Computed values

Pd2CsTe3(0001) in R-3m by r2SCAN+rVV10 → γ_surf 0.19 J/m^2
Zn2PN3 in Cmc21 by r2SCAN → theoretical bandgap energy 3.12 eV; vs experiment: band gap 3.8 eV (powder, 295 K, diffuse reflectance)